At the optB88-vdW level, Bi2Sb2S3Te3 (C2/m) (remark: doubtful: the gap is so narrow that the bands may be inverted) shows a m_e* of 0.15 m₀. According to LDA, a nanosheet of WMoO6 (Pm) (layer count 2) (remark: doubtful) has an E_vac − E_CBM of 8.46 eV. According to HSE06@PBE, the (11-20) facet of KSr2AsI2 (P-6m2) (6.7 Å thick layer) has an E_vac − E_CBM of 2.18 eV. According to PBEsol, a neutral W-on-Mo antisite (site 2 of 3) in WMo3S4Te4 (P3m1) (36-atom cell, from the pure elements) (remark: doubtful: it includes the strain energy of another functional's geometry) has a ΔE_f of 0.18 eV. At the rigid-ion Morse (force field) level, Ti2GeO6 (C2) (remark: doubtful) shows a K_0 of 95 GPa. At the PBE level, the (001) facet of Hf2ZrC3 (Immm) (14.7 Å thick layer) shows a DOS near E_F (about ±0.2 eV) of 0.296 states/eV per atom. At the RPBE level, a Ga(P)⁰ center in GaAlPN (Pmm2) (relative to the pure elements, supercell of 32 atoms) (remark: doubtful: it includes the strain energy of another functional's geometry) shows a ΔE_f of 2.62 eV. At the PBE level, the (010) surface of orthorhombic NiGe (Pnma) (3.4 Å film) shows a DOS near E_F (about ±0.2 eV) of 0.757 states/eV per atom. At the PBE level, AlIn3P2AsSb (Pmm2) shows a max. Γ phonon freq. (computed cell) of 367.4 cm-1 and an excess enthalpy over a mechanical mixture of Pmm2 In4P2AsSb and Pmm2 Al4P2AsSb of 6.356 meV/atom. According to SevenNet-l3i5 (machine-learned potential), AlIn2GaTe3Se (Immm) has a formation enthalpy of -0.26 eV per atom. At the PBEsol+D3 level, AlGaP2 (P-4m2) shows a mean atomic volume of 20.3 A^3/atom. According to SevenNet-0 (machine-learned potential), GeTiN2O (P21) has a mean atomic volume of 15.7 A^3/atom. At the PBEsol level, a V(Bi)⁰ center in Bi2O2Se (I4/mmm) (relative to the pure elements, supercell of 25 atoms) shows a ΔE_f of 4.46 eV. At the r²SCAN level, MgGa3 (P63/mmc) shows a lattice parameter a of 5.815 Å and a lattice parameter c of 4.908 Å. At the LDA level, a sheet of 3R-MoS2 (R3m) (3 layers) shows a direction-averaged hole mass m_h (harmonic mean) of 0.704 m₀. At the PBE+D3(BJ) level, a nanosheet of Sn2S3Se (Pm) (layer count 3) shows a cleaving energy of 0.34 J m-2. At the PET-OMat-S (machine-learned potential) level, the (110) surface of chalcopyrite CuInSe2 (I-42d) (4.2 Å film) shows a γ_surf of 0.28 J m-2. According to LDA, the (110) facet of Fe (Fm-3m) (6.0 Å thick layer) (remark: doubtful: it includes the strain energy of another functional's geometry) has a γ_surf of 3.88 J m-2. In the lab, Fe (phase not stated) shows a mean surface energy of 2.08 J/m² (at melting point). At the PBEsol level, Al2GaN3 (Cmc21) shows a mean atomic volume of 10.8 A^3/atom. According to PBEsol, the (0001) surface of Fe2Mn (P-3m1) (11.9 Å film) (remark: not the ground state; doubtful) has a γ_surf of 2.71 J m-2. At the PBE+D3(BJ) level, a Br(S) center (next to 3 Mo) in WMoS2Se2 (P3m1) (1-in-8 replacement) shows a substitutional energy of 1.41 eV. At the rev-vdW-DF2 level, a nanosheet of WMoS2Te2 (Cm) (number of layers: 1) shows a m_e* of 0.50 m₀. According to HSE03, sulfohalite (Na6S2O8FCl) has a computed width of the largest electronic gap close to E_F of 6.357 eV and a computed E_gap (HOMO-LUMO) of 6.357 eV. According to PBE, the (11-20) facet of TaNbC2 (P-6m2) (11.0 Å thick layer) has a computed E_gap of 0.00 eV. According to PBE+D3(BJ), an In(Sn) center in a sheet of SnZnS2 (dopant: In, 11.1%) has a total spin magnetic moment of the cell of 1 Bohr magnetons and a maximum site-projected spin moment of 0.279 Bohr magnetons. According to PBE, a neutral O interstitial in AlInO3 (R3c) (40-atom cell, from the pure elements) has a ΔE_f of 2.75 eV. At the PET-OMAD-S (machine-learned potential) level, a V(La)⁰ center (8-fold site) in La5Sb3 (P63/mcm) (32-atom simulation cell, Sb-rich chemical potentials) shows a ΔE_f of -0.35 eV. At the PBE level, a V(Ir)⁰ center in IrCo (R-3m) (-1.5% equibiaxial strain in (0001) ∥ cubic {111}, supercell size: 32 atoms, μ at the Ir-rich limit) (remark: not the ground state) shows a ΔE_f of 1.75 eV. At the LDA level, a nanosheet of WMoS4 (C2/m) (layer count 4) shows an E_vac − E_CBM of 4.52 eV. At the PBEsol level, AlInCO (P3m1) shows a computed E_gap of 0.00 eV. According to HSE06@PBE, Cd4HgTe5 (Imm2) has a computed E_gap of 1.09 eV. In the lab, Cd4HgTe5 (alloy, F-43m) shows a band gap of 1.05 eV (300 K, optical transmission). At the HSEsol level, HfO2 (Pca21) shows a computed width of the largest electronic gap close to E_F of 6.006 eV and a computed E_gap (HOMO-LUMO) of 6.006 eV. In the lab, HfO2 (monoclinic, P21/c) shows a band gap of 5.7 eV.